Simulation summary

## P-AuBr, ultrathin sheet, 2-layer
PBE+D3(BJ) results
calculated bandgap: 1.7 eV

## rocksalt BaS in Fm-3m, No. 225
HSE06 results
calculated bandgap: 3.1 eV
measured: band gap 3.8 eV (rock salt)

## moncheite (PtTe2), (10-10) surface, d_slab = 14.0 Å
r²SCAN+SOC results
calculated bandgap: 0.0 eV
measured: PtTe2 (layered 1T, P-3m1): band gap 0.5 eV (monolayer, scanning tunneling spectroscopy)

## MnSnH3 in Cmcm, No. 63, ultrathin sheet, 1 monolayer
PBE+D3(BJ) results
calculated bandgap: 0.0 eV

## HgTe in F-43m, (110) surface, 6.9 Å film
HSE06 results
calculated bandgap: 1.4 eV
measured: bulk HgTe (zincblende, F-43m): band gap 0.0 eV (298 K, zero-gap, direct)

## CsTlClI (110) surface in P4mm, No. 99, d_slab = 13.7 Å
HSE06@PBE results
calculated bandgap: 3.7 eV

## InSbGaAl2As5 in Cm, No. 8
HSE06@PBE results
calculated bandgap: 0.7 eV

## Ga2NAs in P3m1
r2SCAN results
calculated bandgap: 0.0 eV

## Cd2In3AlO8 in R-3m, No. 166
HSE06@PBE results
calculated bandgap: 2.7 eV

## Zn3SeTe2 (11-20) surface in P3m1, No. 156, d_slab = 6.4 Å
r2SCAN results
calculated bandgap: 2.1 eV

## beta-SiC (110) surface, H-terminated 6.1 Å slab
LDA results
calculated bandgap: 2.4 eV
measured: bulk SiC (3C, F-43m): band gap 2.4 eV (300 K)

## Si2CGe (11-20) surface in P3m1, No. 156, d_slab = 6.9 Å
PBE results
calculated bandgap: 0.2 eV

## L11 CuNi (11-20) surface, d_slab = 7.4 Å
PBE results
calculated bandgap: 0.0 eV

## BaSrHfTiO6 in Pmm2, No. 25
B3LYP results
calculated bandgap: 4.3 eV

## MgCdS2 in P3m1, (11-20) surface, 4.0 Å film
HSE06@PBE results
calculated bandgap: 4.0 eV

## GaAlN2, (11-20)-cut slab, thickness t ≈ 8 Å
HSE06@PBE results
calculated bandgap: 3.4 eV

## PtNi2Al3 in Cmmm, (010) surface, 6.2 Å film
PBEsol results
calculated bandgap: 0.0 eV

## Hf3S5Se in Cm, No. 8
r²SCAN+D3(BJ) results
calculated bandgap: 1.2 eV
measured: Hf3S5Se (alloy, P-3m1): band gap 1.73 eV (300 K, optical absorption edge)

## FeCo2Ni5 in Pm, No. 6
PBEsol results
calculated bandgap: 0.0 eV

## RbYCdAs2 in Cmc21, No. 36
PBE results
calculated bandgap: 0.8 eV

## LiAgS in F-43m, No. 216
PBE0@PBE results
calculated bandgap: 2.3 eV

## WMoSi4, (100)-cut slab, ~9 Å slab cut parallel to {110} of the tetragonal parent structure, with Nb occupying the outermost Mo sites
PBE results
calculated bandgap: 0.0 eV

## CoNi2Si6 in P-3m1, No. 164
PBEsol results
calculated bandgap: 0.0 eV

## Ag2Au in C2/c, No. 15
optB88-vdW results
calculated bandgap: 0.0 eV

## Li2TaNbO6 (010) surface in Amm2, No. 38, d_slab = 9.8 Å
HSE06@PBE results
calculated bandgap: 5.1 eV

## Cs3Mg3Br5Cl4 in P-1, No. 2
PBE0@PBE results
calculated bandgap: 6.1 eV

## TaNb5W6 in Cm
PBE results
calculated bandgap: 0.0 eV

## Hf2ZrS6 in C2/m, No. 12, ultrathin sheet, 1 monolayer
HSE06@PBE results
calculated bandgap: 2.1 eV

## Ge4S3Se5 in C2, (100) surface, 10.2 Å film
PBE0@PBE results
calculated bandgap: 2.9 eV

## Ti2HfCN2 (10-10) surface in P-3m1, No. 164, d_slab = 5.3 Å
LDA results
calculated bandgap: 0.0 eV

## LiBi (110) surface in P4/mmm, No. 123, d_slab = 11.8 Å
PBEsol results
calculated bandgap: 0.0 eV
measured: bulk LiBi (α, L1_0, P4/mmm): band gap 0 eV (a metal, no gap)

## GeSi5 in I-4m2, (100) surface, 3.9 Å film, hydrogen-capped
PBE results
calculated bandgap: 2.2 eV